First-principles data

r2SCAN meta-GGA gives monoclinic HfSe₂ (space group P2₁/c) (-2% biaxial strain in the (100) plane) a volume of 23 Å³/atom.
SevenNet-l3i5+D3(BJ) (machine-learned potential) predicts that cubic Cs₃CoF₆ (space group Fm-3m) (remark: not the ground state) has a volume of 20 Å³/atom.
DFT (PBEsol) gives hydrophilite (CaCl₂) a volume of 27 Å³/atom. Experimentally, it has a volume of 28.09 Å³/atom (diffraction).
MACE-MPA-0 (machine-learned potential) gives cubic Rb₂CrF₆ (space group Fm-3m) a volume of 21 Å³/atom. When it is measured, the volume is 17.20 Å³/atom (diffraction).
r2SCAN meta-GGA gives RuPdNi2Ge4 (space group Pm) a volume of 14 Å³/atom.
MEAM (force field) predicts that rhombohedral CoAl (space group R-3m) (+0.5% biaxial strain in the (0001) plane) has a volume of 13 Å³/atom.
DFT (PBEsol) predicts that MgZnSi2O6 (space group Cm) (+1% uniaxial strain along [010]) has a volume of 10 Å³/atom.
MACE-MPA-0 (machine-learned potential) gives SrSnZr2O6 (space group Pmm2) a volume of 15 Å³/atom.
DFT (PBE) predicts that orthorhombic NaAgS (space group Pnma) (at 8 GPa) has a volume of 17 Å³/atom.
rev-vdW-DF2 gives hexagonal PtSeTe (space group P-6m2) a volume of 23 Å³/atom.
PET-OMAD-S (machine-learned potential) predicts that beta′-AgZn (space group Pm-3m) (-2% biaxial strain in the (001) plane) has a volume of 15 Å³/atom. Measurements on unstrained AgZn (Pm-3m) find a volume of 15.72 Å³/atom (diffraction).
WC gives trigonal InGaAs₂ (space group P3m1) a volume of 26 Å³/atom.